Q: What does PET-OMat-S (machine-learned potential) give for tetragonal NiCo$_2$Fe$_3$ (P4/mmm, no. 123)?
A: The formation energy is -0.01 eV per atom.

Task: estimate the PET-OMat-S (machine-learned potential) result for Zintl phase TlNa.
Answer: formation energy -0.12 eV per atom
As measured, it has a formation enthalpy of -33.08 kJ/mol, or -0.1714 eV/atom (298 K).

Task: estimate the rSCAN result for monoclinic AlGaO$_3$ (Cm, no. 8) (remark: doubtful: it includes the strain energy of another functional's geometry).
Answer: formation energy -2.73 eV per atom

Task: estimate the rev-vdW-DF2 result for ReS₄Se₄W₃ (R3m) (remark: doubtful: it includes the strain energy of another functional's geometry).
Answer: formation energy -0.62 eV per atom

Q: What does PET-OMAD-S (machine-learned potential) give for monoclinic Pt$_2$HfS$_5$Te (Cm, no. 8) (remark: doubtful: it includes the strain energy of another functional's geometry)?
A: The formation energy is -0.69 eV per atom.

Task: estimate the GGA-PBE result for ScCuS2 (P3m1).
Answer: formation energy -1.29 eV per atom

Task: estimate the PET-OMat-S (machine-learned potential) result for tetragonal InAgY (I4mm, no. 107).
Answer: formation energy -0.31 eV per atom

Task: estimate the revPBE result for rhombohedral Nb$_2$LiNaO$_6$ (R3, no. 146) (remark: doubtful: it includes the strain energy of another functional's geometry).
Answer: formation energy -2.56 eV per atom

Q: What does PET-OMat-S+D3(BJ) (machine-learned potential) give for monoclinic ZnMg$_2$Si$_3$N$_6$ (Cm, no. 8)?
A: The formation energy is -0.89 eV per atom.

Task: estimate the GGA-PBE result for hexagonal MoTaC$_2$ (P-6m2, no. 187) (remark: doubtful: it includes the strain energy of another functional's geometry).
Answer: formation energy -0.21 eV per atom

Task: estimate the GGA-PBE result for trigonal Ti$_2$HfN$_3$ (P-3m1, no. 164).
Answer: formation energy -1.71 eV per atom

Q: What does LDA+SOC give for α-GeTe (remark: doubtful: it includes the strain energy of another functional's geometry)?
A: The formation energy is -0.09 eV per atom.
As measured, it has a formation enthalpy of -49.5 kJ/mol, or -0.2565 eV/atom (powder, 298 K).

Task: estimate the PET-MAD-S 1.6 (machine-learned potential) result for tetragonal CdBaSbF (P4/nmm, no. 129).
Answer: formation energy -2.04 eV per atom

Q: What does MACE-MPA-0 (machine-learned potential) give for a two-dimensional structure of PtMnSe$_3$S?
A: The formation energy is -0.40 eV per atom.

Task: estimate the GGA-PBE result for trigonal PbSiC$_2$ (P3m1, no. 156).
Answer: formation energy 0.84 eV per atom

Task: estimate the GGA-PBEsol result for hexagonal SiO$_2$ (P6$_2$22, no. 180).
Answer: formation energy -2.88 eV per atom
In the lab, SiO2 (phase not stated) shows a formation enthalpy of -910.7 kJ/mol (298 K).

Q: What does MACE-MPA-0 (machine-learned potential) give for Rb2TeCl6 (Fm-3m)?
A: The formation energy is -1.42 eV per atom.
Experimentally, it has a formation enthalpy of -1231 kJ/mol (powder, 298 K, solution calorimetry in hydrochloric acid).

Q: What does PET-OMat-S (machine-learned potential) give for trigonal Au$_3$Ag (P-3m1, no. 164)?
A: The formation energy is -0.03 eV per atom.

Task: estimate the PET-OMAD-S (machine-learned potential) result for chalcopyrite AgInSe2 (I-42d).
Answer: formation energy -0.37 eV per atom
In the lab, it shows a formation enthalpy of -241.8 kJ/mol.

Task: estimate the AM05 result for NiPdPt4Ge3 (Pm) (remark: doubtful: it includes the strain energy of another functional's geometry).
Answer: formation energy -0.38 eV per atom

Q: What does PET-OMat-S (machine-learned potential) give for orthorhombic Ga$_3$P$_2$As (Imm2, no. 44)?
A: The formation energy is -0.39 eV per atom.

Task: estimate the GGA-PBEsol result for spinel Sc$_2$ZnO$_4$ (remark: doubtful: it includes the strain energy of another functional's geometry).
Answer: formation energy -3.00 eV per atom

Task: estimate the GGA-PBEsol result for orthorhombic Ta$_2$CN (Imm2, no. 44).
Answer: formation energy -0.83 eV per atom

Task: estimate the GGA-PBE result for monoclinic Si$_3$C$_2$ (Cm, no. 8).
Answer: formation energy 0.44 eV per atom